Crystal & Symmetry & System & lab value & Method & Remark & Result \\
\hline
Ni6Ge2P & P-62m & -1% biaxial strain in the (0001) plane & - & PBEsol & - & unit-cell parameter a 6.039 Å; cell parameter along the c axis 3.228 Å; volumetric mass density 8.608 g/cm³; mean nearest-neighbour distance 2.272 Å; distance from phosphorus to the closest atom in its first coordination shell 2.211 Å; largest P–ligand distance in the first coordination shell 2.330 Å \\
In₈Te₃Se₃S₂ & #6 & - & - & PBE+D3(BJ) & - & volume per atom 30.7 Å^3/atom \\
AgCuCl₂ & #156 & - & - & PBE & - & volume per atom 23.3 Å^3/atom \\
YPaO₄ & #141 & biaxial ε∥ = +4.5%, (001) plane & - & r2SCAN & - & εzz (z normal to the (001) plane) -2.082 % \\
In₄AlAs₅ & #119 & [100] axis strained uniaxially by -0.8% & - & MACE-MPA-0 (machine-learned potential) & - & volume per atom 28.2 Å^3/atom \\
InSbSeTe2 & - & sheet, +1.5% biaxial strain in its plane & - & PBE & - & mean nearest-neighbour distance 2.939 Å; vertical height h between the lowest and highest atoms 6.855 Å; distance from selenium to the closest atom in its first coordination shell 2.855 Å; largest Se–ligand distance in the first coordination shell 2.855 Å \\
Ba₂ScTaO₆ & #25 & biaxial ε∥ = -2%, (010) plane & - & PBEsol & - & wavenumber of the lowest-lying optical phonon at the Brillouin zone centre (negative if imaginary) 87.10 cm^-1 \\
lithium tungstate & #227 & biaxial ε∥ = +1.2%, (001) plane & - & PBEsol & - & wavenumber of the lowest-lying optical phonon at the Brillouin zone centre (negative if imaginary) 93.32 cm^-1; mean electronic dielectric constant ε∞ 3.404 \\
Mn₅Ga₃Al₂ & #12 & - & - & PBE & - & enthalpy of formation -0.20 eV atom⁻¹ \\
InGaAl2As3Sb & P21 & - & - & PBEsol & - & unit-cell parameter a 5.890 Å; unit-cell edge length b 5.880 Å; cell parameter along the c axis 11.76 Å; volumetric mass density 4.769 g/cm³; mean nearest-neighbour distance 2.504 Å; ∠(a, c) of the conventional cell 90.23 deg \\
HfTaV₄ & #166 & biaxial ε∥ = -3%, (11-20) plane & - & PBE & - & cell parameter along the c axis 24.65 Å; volumetric mass density 10.03 g/cm³; mean nearest-neighbour distance 2.611 Å; distance from vanadium to the closest atom in its first coordination shell 2.450 Å; largest V–ligand distance in the first coordination shell 3.091 Å; εzz (z normal to the (11-20) plane) 4.528 % \\
Ga3V3P8 & P-6 & - & - & RPBE & - & DOS within ~0.4 eV of EF 0.426 states/eV per atom \\
NbSn₂S₆ & #164 & pressure: 6 GPa & - & LDA & - & DOS within ~0.2 eV of EF 0.258 states/eV per atom \\
Mn₂Fe₃ & #69 & [010] axis strained uniaxially by +1.2% & - & PBEsol & - & unit-cell parameter a 2.747 Å; unit-cell edge length b 3.967 Å; cell parameter along the c axis 19.79 Å; volumetric mass density 8.543 g/cm³; mean nearest-neighbour distance 2.391 Å; distance from manganese to the closest atom in its first coordination shell 2.359 Å \\
TiTaS₂Te₂ & - & two-dimensional crystal, in the HfTaS₂Te₂ lattice & - & PBEsol & - & WF 4.80 eV \\
germanium selenide & - & two-dimensional crystal, in-plane εxx = εyy = -1% & - & PBEsol & - & wavenumber of the lowest-lying optical phonon at the Brillouin zone centre (negative if imaginary) 73.22 cm^-1 \\
TiNb₂N₃ & #164 & - & - & PBE & - & DOS within ~0.2 eV of EF 0.449 states/eV per atom \\
NbWS₄ & #187 & - & - & LAK & doubtful: it includes the strain energy of another functional's geometry & enthalpy of formation -0.99 eV atom⁻¹ \\
L12 NbRu₃ & - & biaxial ε∥ = -2.4%, (001) plane & unstrained NbRu3 (phase not stated): band gap = 0 eV (a metal, no gap) & r2SCAN & - & computed band gap 0.00 eV \\
V₂SeTe₃ & #164 & - & - & LDA & doubtful: it includes the strain energy of another functional's geometry & enthalpy of formation -0.39 eV atom⁻¹ \\
ZrMoN₂ & #58 & - & - & optB88-vdW & doubtful: it includes the strain energy of another functional's geometry & energy measured from that of the P-3m1 ordering with an unlike-pair fraction of 25% -63.45 meV/atom \\
YPb₂NbO₆ & #38 & - & - & LDA & doubtful: it includes the strain energy of another functional's geometry & enthalpy of formation -2.57 eV atom⁻¹ \\
C & Fmmm & +2% uniaxial strain along [100] & unstrained C (Fmmm): volume = 8.74 Å³/atom (diffraction) & GFN1-xTB (tight binding) & - & volume per atom 8.7 Å^3/atom \\
BN & P-6m2 & - & BN (cubic, F-43m): shear modulus = 405 GPa (polycrystal, 298 K); BN (h-BN, P63/mmc): Young's modulus = 84 GPa (ceramic, 298 K) & GFN1-xTB (tight binding) & - & G_VRH 78.63 GPa; Young's modulus (Voigt–Reuss–Hill average) 195.1 GPa; elastic stiffness coefficient c11 837.4 GPa; elastic stiffness coefficient c12 238.8 GPa; elastic stiffness coefficient c13 0.90 GPa \\